Simulation summary

| Crystal | Symmetry | System | Method | Result | observed |
|---|---|---|---|---|---|
| orthorhombic SnMgO2 | Pmn21, no. 31 | using the MgZnO2 cell parameters | PBEsol | mean distance to the nearest neighbour 1.976 Å; mean distance from the Sn site to its 4 nearest neighbours 2.272 Å | - |
| monoclinic LiRbF2 | C2/c, no. 15 | uniaxial [100] strain of +2.4% | MACE-MPA-0 (machine-learned potential) | volume 17.2 Å³ per atom | unstrained LiRbF2 (C2/c): volume = 15.92 Å³/atom (diffraction) |